DFT results

Task: estimate the GAM result for ZnHg4Se4Te (space group Imm2) (+2% biaxial strain in the (001) plane, other dimensions held).
Answer: strain energy per atom 4.944 meV atom⁻¹ and average in-plane stress (σxx + σyy)/2 (tensile > 0) 1.322 GPa

Task: estimate the HSE06 result for PdCoAs (space group F-43m).
Answer: theoretical bandgap energy 0.0 eV

Task: estimate the BLYP result for MnTiF6 (space group P-1) (-1% biaxial strain in the (010) plane) (remark: doubtful).
Answer: directionally averaged hole effective mass (harmonic mean) 1.726 m0

Task: estimate the HSE06 result for Mn2PbMgTe4 (space group R3m) (remark: not the ground state).
Answer: net magnetic moment μ 1.2 μB per atom

Q: What does PBEsol give for Mg3TeSe2 (space group Immm) (+2% biaxial strain in the (010) plane)?
A: The directionally averaged hole effective mass (harmonic mean) is 0.505 m0, the strain energy per atom is 6.506 meV atom⁻¹ and the average in-plane stress (σxx + σyy)/2 (tensile > 0) is 2.283 GPa.

Task: estimate the PBEsol result for AlAuSTe (space group I212121).
Answer: theoretical bandgap energy 0.2 eV

Task: estimate the LDA result for K3AsS4 (space group I-43m) (on the lattice of Rb3AsS4).
Answer: directionally averaged hole effective mass (harmonic mean) 1.451 m0

Q: What does GAM give for SC16 GaAs (space group Pa-3) (+2.4% biaxial strain in the (001) plane)?
A: The strain energy per atom is 7.727 meV atom⁻¹ and the average in-plane stress (σxx + σyy)/2 (tensile > 0) is 2.359 GPa.

Q: What does PBEsol give for Pt2HfP2 (space group P-3m1)?
A: The atomic volume is 16 Å³ per atom.

Q: What does HSE06 give for B5NAs2Sb2 (space group R3m)?
A: The E_f is 0.4 eV per atom.

Task: estimate the HSE06+D3(BJ) result for BiSF (space group Pnma).
Answer: theoretical lowest direct bandgap 2.832 eV

Task: estimate the PBEsol result for Pb5SO8 (space group P21/c) (-2% biaxial strain in the (001) plane).
Answer: strain energy per atom 2.797 meV atom⁻¹ and average in-plane stress (σxx + σyy)/2 (tensile > 0) -1.339 GPa

Q: What does PBEsol give for Sn2Te2Se (space group Cmc21) (-2.25% uniaxial strain along [100])?
A: The a-axis lattice constant is 4.052 Å, the cell length b is 23.94 Å, the lattice parameter c is 5.959 Å, the D_calc is 6.569 g/cm^3, the average nearest-neighbour interatomic distance is 2.907 Å and the shortest center-to-vertex distance in the Se coordination polyhedron is 2.783 Å.

Task: estimate the HSE06 result for tetragonal zircon VBiO4 (space group I41/amd) (+0.75% uniaxial strain along [001]).
Answer: a-axis lattice constant 7.291 Å, lattice parameter c 6.468 Å, D_calc 6.257 g/cm^3, average nearest-neighbour interatomic distance 1.820 Å, shortest center-to-vertex distance in the V coordination polyhedron 1.706 Å and distance from vanadium to the furthest atom in its first coordination sphere 1.706 Å
When unstrained VBiO4 (I41/amd) is measured, a = 7.305, c = 6.463 Å (300 K, synchrotron powder XRD). When unstrained VBiO4 (dreyerite, I41/amd) is measured, the density is 6.25 g/cm³ (X-ray).

Task: estimate the LDA result for BiOsCa2O6 (space group R-3) (-3% biaxial strain in the (0001) plane).
Answer: largest atomic spin magnetic moment 1.725 μ_B

Q: What does PBEsol give for InAu2Ti3 (space group P4/mmm) (at 16 GPa) (remark: doubtful)?
A: The largest atomic spin magnetic moment is 0.000 μ_B.

Task: estimate the r2SCAN+rVV10 result for CuPt12Re3 (space group P4/mmm).
Answer: N(E) within ~0.4 eV of EF 1.103 states/eV per atom

Q: What does HSEsol give for Ta6C (space group P-31m)?
A: The atomic volume is 16 Å³ per atom.

Q: What does vdW-DF-cx give for Mg4SSe3 (space group Amm2) (+3.6% biaxial strain in the (001) plane, other dimensions held)?
A: The electron band mass is 0.20 m0.

Task: estimate the r2SCAN result for HgIn4Te3 (space group P2/c).
Answer: a-axis lattice constant 7.682 Å, cell length b 8.806 Å, lattice parameter c 7.543 Å, D_calc 7.183 g/cm^3, average nearest-neighbour interatomic distance 3.075 Å and angle β between the conventional lattice vectors a and c 109.1 degrees

Task: estimate the HSE06 result for KHCl2 (space group I4/mcm) (remark: doubtful: it includes the strain energy of another functional's geometry).
Answer: E_f -1.3 eV per atom

Task: estimate the r2SCAN result for Pt2CoTi3Si3 (space group P3m1).
Answer: a-axis lattice constant 3.997 Å, lattice parameter c 10.60 Å, D_calc 7.667 g/cm^3, average nearest-neighbour interatomic distance 2.463 Å, shortest center-to-vertex distance in the Co coordination polyhedron 2.419 Å and distance from cobalt to the furthest atom in its first coordination sphere 2.726 Å

Task: estimate the SevenNet-0 (machine-learned potential) result for Al5Zn (space group Cmmm).
Answer: incompressibility 70 GPa

Q: What does PBEsol+DMFT give for MnB4 (space group Immm) (+3% shear strain between [001] and [100])?
A: The theoretical bandgap energy is 0.0 eV.

Task: estimate the r2SCAN result for PuGe (space group Pnma) (+1.5% biaxial strain in the (100) plane).
Answer: N(E) within ~0.2 eV of EF 1.216 states/eV per atom, spin polarization near EF 76.69 % and largest atomic spin magnetic moment 5.435 μ_B

Q: What does HSE06@PBE give for Mo4SSe3Te4 (space group Cm) (+2.4% shear strain between [010] and [100])?
A: The theoretical lowest direct bandgap is 1.361 eV.

Q: What does r2SCANh give for ordered AlP0.2Sb0.8 (space group I-4) (at 3 GPa)?
A: The theoretical bandgap energy is 1.8 eV.

Task: estimate the rev-vdW-DF2 result for SnPt2MoSe8 (space group P2/m).
Answer: atomic volume 22 Å³ per atom

Task: estimate the r2SCAN result for PdFeS2 (space group P-6m2) (remark: doubtful).
Answer: atomic volume 16 Å³ per atom

Task: estimate the HLE17 result for PdCs2S2 (space group Immm) (on the lattice of Cs2PdSe2).
Answer: electron band mass 1.66 m0

Task: estimate the PET-OMAD-S (machine-learned potential) result for GaCdPTe (space group R3m).
Answer: atomic volume 26 Å³ per atom

Q: What does rev-vdW-DF2 give for ordered GeSe0.75Te0.25 (space group Pm)?
A: The theoretical lowest direct bandgap is 0.580 eV.